Calculations on rocksalt vanadium carbide (-1% biaxial strain in the (001) plane) with LDA yield an atomic volume of 8.4 Å³/atom. Experiment gives unstrained VC (Fm-3m) a volume of 9.14 Å³/atom (diffraction).

With PET-OMat-S (machine-learned potential), we obtain for CuAu-ordered InGaP2 (P-4m2) (+2% biaxial strain in the (001) plane) an E_strain of 5.794 meV/atom and a mean in-plane stress (negative in compression) of 1.909 GPa.

With rev-vdW-DF2, we obtain for B6N5P (Cm) an atomic volume of 10.9 Å³/atom.

Calculations on MgZnH2F2 (Cmmm) with PBE (remark: doubtful: it includes the strain energy of another functional's geometry) yield an E_f of -1.45 eV/atom.

With r2SCAN+rVV10, we obtain for SnCdO2 (P4mm) an atomic volume of 16.6 Å³/atom.

With LDA, we obtain for CdZnSSe (P3m1) (+3.6% uniaxial strain along [0001], other dimensions held) (remark: doubtful: the gap is so narrow that the bands may be inverted) a hole effective mass mh* harmonically averaged over directions of 0.151 m_0.

Calculations on CrVS4 (Imma) (at 2 GPa) with CHGNet 0.3.0 (machine-learned potential) yield an atomic volume of 16.8 Å³/atom.

Calculations on SeMoO6 (Amm2) with PBE yield a density of states N(E) averaged over approximately EF ± 0.2 eV of 0.263 states/eV per atom.

Calculations on LiNi (Pm-3m) with SevenNet-l3i5 (machine-learned potential) yield an E_f of 0.11 eV/atom.

With PBEsol, we obtain for ZrMoSiGe (P4/mmm) a density of states N(E) averaged over approximately EF ± 0.2 eV of 0.699 states/eV per atom.

With GLLB-SC, we obtain for PbCdS2 (P3m1) (at 2 GPa) a theoretical Eg (direct) of 3.003 eV.

Calculations on Cs3Sb (cesium antimonide) (P6_3/mmc) with r2SCAN+D4 yield a theoretical band-gap energy of 0.00 eV. In the lab, Cs3Sb (cubic, approximately NaTl type) shows a band gap of 1.6 eV (p-type).

With PBE, we obtain for TiRuNiGa (P4mm) a density of states N(E) averaged over approximately EF ± 0.2 eV of 0.388 states/eV per atom.

Calculations on Mg4GeSiO8 (P3m1) (+1.6% uniaxial strain along [0001], other dimensions held) with GLLB-SC (remark: doubtful: the differences between the cells may be largely numerical noise or rounding) yield an effective mass of electrons of 0.51 m_0.

With r²SCAN, we obtain for TiWN (Cm) (-2.25% biaxial strain in the (001) plane) a distance from titanium to the furthest atom in its first coordination sphere of 2.077 Å and a strain perpendicular to the (001) plane of 2.076 %.

Calculations on SnSi11 (Cm) with PET-OMat-S (machine-learned potential) yield an atomic volume of 21.5 Å³/atom.

With r²SCAN, we obtain for InScAl2Se6 (Cm) an E_f of -1.09 eV/atom.

Calculations on VCoAg (Imm2) (+3% biaxial strain in the (001) plane) with PBE (remark: doubtful) yield an atomic volume of 14.3 Å³/atom.

Calculations on MgCr2O4 (magnesium chromite) (I4_1/amd) with LDA yield a hole effective mass mh* harmonically averaged over directions of 2.261 m_0 and a maximum spin magnetic moment on a single atom of 2.925 μ_B. In experiments on it, the ordered moment is 1.63 μB (for Cr, neutron powder diffraction).

Calculations on HfZrO4 (HZO) (P-4m2) (at 4 GPa) with RPBE yield a theoretical Eg (direct) of 4.499 eV.

Calculations on K2GeO3 (potassium metagermanate) (C2/c) with rev-vdW-DF2 yield an effective mass of electrons of 0.51 m_0.

With LDA, we obtain for FeSb2 (iron diantimonide) (Pnnm) a density of states N(E) averaged over approximately EF ± 0.2 eV of 0.932 states/eV per atom, an electron spin polarization in an energy window around EF of -66.60 % and a maximum spin magnetic moment on a single atom of 0.995 μ_B.

Calculations on Mg2ZnO3 (P-3m1) (+1% uniaxial strain along [0001]) with mBJ yield an effective mass of electrons of 0.40 m_0.

Calculations on rutile-type manganese(II) fluoride with SevenNet-l3i5 (machine-learned potential) yield an atomic volume of 13.8 Å³/atom. As measured, it has a volume of 13.10 Å³/atom (diffraction).

Calculations on Cs2AgGaCl6 (P-3m1) (+2.4% uniaxial strain along [0001]) with SevenNet-l3i5+D3(BJ) (machine-learned potential) (remark: without LO-TO splitting) yield a highest optical phonon frequency at Γ of 257 cm⁻¹.

With PBE, we obtain for BiI3 (bismuth triiodide) (P-31m) (remark: doubtful: it includes the strain energy of another functional's geometry) an E_f of -0.60 eV/atom. When BiI3 (R-3) is measured, the formation enthalpy is -150.7 kJ/mol (298 K).

With r²SCAN, we obtain for Ni4GeSi3 (R3) (+1% biaxial strain in the (0001) plane) a density of states N(E) averaged over approximately EF ± 0.2 eV of 0.335 states/eV per atom.

With LDA (VWN), we obtain for ZrTiMo2Si4 (Pmm2) (+2% uniaxial strain along [001], other dimensions held) a density of states N(E) averaged over approximately EF ± 0.2 eV of 0.641 states/eV per atom.

Calculations on Ce4AuZnCu2 (Pmmm) (on the lattice of Ce4AuCdCu2) with PBE yield a magnetization M of 0.25 μB/atom.

With AM05, we obtain for CdHgS2 (Cm) (-0.5% uniaxial strain along [100]) an effective mass of electrons of 0.06 m_0.

With PET-OMat-S (machine-learned potential), we obtain for Cd5Se4Te (I-4m2) a frequency of the lowest Γ-point optical mode (negative values denote imaginary frequencies) of 30.85 cm⁻¹.

Calculations on As8Se3S (P3m1) with LDA yield a density of states N(E) averaged over approximately EF ± 0.4 eV of 0.386 states/eV per atom.